ordered Sb2S1.5Se0.5Te in R3m, +3.6% shear strain between [11-20] and [1-100] by rVV10 (remark: without LO-TO splitting) => highest zone-center phonon frequency 239 cm-1
HInO2 in R3m by rSCAN (remark: doubtful: it includes the strain energy of another functional's geometry) => formation energy -1.55 eV/atom
rhombohedral GeTe by r²SCAN => lattice constant a 4.187 Å, lattice constant c 11.06 Å, density 5.941 g/cm³, mean distance to the nearest neighbour 2.814 Å, shortest distance from Te to its first shell of neighbours 2.814 Å, longest distance from Te to its first shell of neighbours 3.299 Å; vs lab value: a = 4.173, c = 10.691 Å (300 K, diffraction), density 6.2 g/cm³ (rhombohedral, low-temperature, experimental density)
HfZr3Pt2N2 in P3m1 by optB88-vdW => density of states within about 0.2 eV of the Fermi level 0.753 states/eV per atom
Cs2PtF2Br2 in Pmm2 by r²SCAN => volume 31.8 Å³/atom
LuZrTi2P2 in I4mm, -0.75% biaxial strain in the (001) plane by r²SCAN => density of states within about 0.2 eV of the Fermi level 0.647 states/eV per atom, energy relative to the unstrained cell 1.745 meV/atom, mean in-plane stress, positive in tension -2.250 GPa
La2PtZnN in P4/mmm by PET-OMat-S (machine-learned potential) => formation energy -0.83 eV/atom
La2PtCuP2 in P-6m2 by r²SCAN => resistivity times mean free path, ρλ (along c) 34.47 10⁻¹⁶ Ω m²
KBrF2 in P63/mmc by PET-MAD-S 1.6 (machine-learned potential) => elastic constant C11 31.88 GPa, elastic constant C12 13.18 GPa, elastic constant C13 16.26 GPa, elastic constant C33 30.85 GPa, elastic constant C44 -3.43 GPa
CaPdGa2Pb in I4mm by GGA-PBEsol => formation energy -0.48 eV/atom
GaSBr in C2/m by vdW-DF-C09 => formation energy -1.00 eV/atom
RhPt2Sn in P4/mmm, +1.2% uniaxial strain along [110] by rev-vdW-DF2 => calculated band gap 0.00 eV